{"compound": "LaSc2SbO6", "space_group": "R32", "method": "PBE", "formation energy per atom [eV per atom]": -2.85}
{"compound": "NaBiSeTe", "space_group": "R3m", "method": "PBEsol", "lowest optical phonon frequency at Γ (imaginary shown as negative) [cm-1]": 76.07}
{"compound": "ordered Ge0.875Sn0.125", "space_group": "P3m1, trigonal", "system": "-3% equibiaxial strain in (0001)", "method": "GFN1-xTB (tight binding)", "lowest optical phonon frequency at Γ (imaginary shown as negative) [cm-1]": 26.59}
{"compound": "Ti2Si3C5", "space_group": "P3m1", "system": "at 8 GPa", "method": "PBE", "V/N [A^3/atom]": 11.2}
{"compound": "As2 In3 Sb1", "space_group": "I-4m2, tetragonal", "method": "PBEsol", "bulk modulus B [GPa]": 52}
{"compound": "ordered Sn0.25Ge0.75", "space_group": "R3m, rhombohedral", "system": "uniaxial strain ε = -2% along [0001]", "method": "PBE", "density of states within about 0.2 eV of the Fermi energy [states/eV per atom]": 0.080, "E_strained − E_unstrained [meV/atom]": 3.441, "tension-positive uniaxial stress [GPa]": -2.011}
{"compound": "ordered InTe0.25Se0.5S0.25", "space_group": "P3m1, trigonal", "method": "r2SCAN+rVV10", "V/N [A^3/atom]": 30.3}
{"compound": "gray As", "space_group": "R-3m", "method": "SevenNet-l3i5+D3(BJ) (machine-learned potential)", "lowest optical phonon frequency at Γ (imaginary shown as negative) [cm-1]": 170.3}
{"compound": "SrCaVO4", "space_group": "I4mm", "system": "+1.5% shear strain between [110] and [001]", "method": "LDA", "density of states within about 0.2 eV of the Fermi energy [states/eV per atom]": 0.329, "near-EF spin polarization [%]": 70.01, "highest spin magnetic moment among all atomic sites [Bohr magnetons]": 0.531, "E_strained − E_unstrained [meV/atom]": 0.626, "τ [GPa]": 1.131}
{"compound": "Mo1 Si6 Ta1 Ti1", "space_group": "P2, monoclinic", "method": "r2SCAN", "mean bond length between the Mo site and its 10 nearest neighbours [Å]": 2.659}
{"compound": "Ag2 O1", "space_group": "Fm-3m, cubic", "system": "keeping the Na2O lattice", "measured": "unstrained Ag2 O1 (Pn-3m): band gap 1.2 eV (approximate value)", "method": "PBEsol", "calculated VBM–CBM gap [eV]": 0.00}
{"compound": "Li6NbAsO8", "space_group": "P2", "system": "+3% uniaxial strain along [010]", "method": "PBE0@PBE", "calculated VBM–CBM gap [eV]": 5.87}
{"compound": "ZnGaPS", "space_group": "R3m", "system": "-1% biaxial strain in the (0001) plane", "method": "PBEsol", "ε(0)": 10.8}
{"compound": "ordered Hf0.5Ti0.5Ge0.5Si0.5O4", "space_group": "I-4m2, tetragonal", "system": "at a pressure of 10 GPa", "method": "PBEsol", "hole effective mass (harmonic mean over directions) [m₀]": 6.318}
{"compound": "cubic PbTiO3", "space_group": "Pm-3m", "system": "at 3 GPa", "measured": "PbTiO3 (P4mm) at ambient pressure: volume 12.63 Å³/atom (diffraction)", "method": "MACE-MPA-0 (machine-learned potential)", "V/N [A^3/atom]": 12.4}
{"compound": "F1 In1 O1", "space_group": "Fddd, orthorhombic", "system": "+2.25% [100]/[010] shear strain", "method": "PBEsol", "remark": "without LO-TO splitting", "highest optical phonon frequency at Γ [cm-1]": 599}
{"compound": "As2 O6 Pb1", "space_group": "P-31m, trigonal", "method": "PBE", "calculated lowest direct bandgap [eV]": 2.546}
{"compound": "Ba3 O9 Sn1 Ti2", "space_group": "P4/mmm, tetragonal", "system": "+0.8% equibiaxial strain in (100)", "method": "PBE", "E_strained − E_unstrained [meV/atom]": 1.394, "avg. in-plane stress (+ = tension) [GPa]": 2.293}
{"compound": "4H-ZnS", "space_group": "P6_3mc, hexagonal", "system": "relaxed from P63mc", "measured": "volume 19.81 Å³/atom (4-layer polytype, diffraction)", "method": "r2SCAN", "V/N [A^3/atom]": 19.6}
{"compound": "Pb3 S2 Se1", "space_group": "P-3m1, trigonal", "method": "LDA", "formation energy per atom [eV per atom]": -0.58}
{"compound": "hexagonal FeGe", "system": "+3.6% [0001]/[1-100] shear strain", "measured": "unstrained FeGe (B20, P213): saturation moment per atom 0.5 μB (bulk, field-saturated helimagnet)", "method": "r2SCAN", "magnetic moment per atom [Bohr magnetons per atom]": 1.00}
{"compound": "C1 Ge1", "space_group": "P6_3/mmc, hexagonal", "method": "r2SCAN+D3(BJ)", "remark": "doubtful", "lowest optical phonon frequency at Γ (imaginary shown as negative) [cm-1]": 51.27}
{"compound": "h-TiAl2", "system": "-3.6% equibiaxial strain in (001)", "method": "PBEsol", "density of states within about 0.2 eV of the Fermi energy [states/eV per atom]": 0.405, "E_strained − E_unstrained [meV/atom]": 31.08, "avg. in-plane stress (+ = tension) [GPa]": -9.361}
{"compound": "cubic TiO2", "space_group": "Fm-3m, cubic", "measured": "TiO2 (anatase, I41/amd): smallest direct gap 3.5 eV", "method": "GFN1-xTB (tight binding)", "calculated lowest direct bandgap [eV]": 0.562}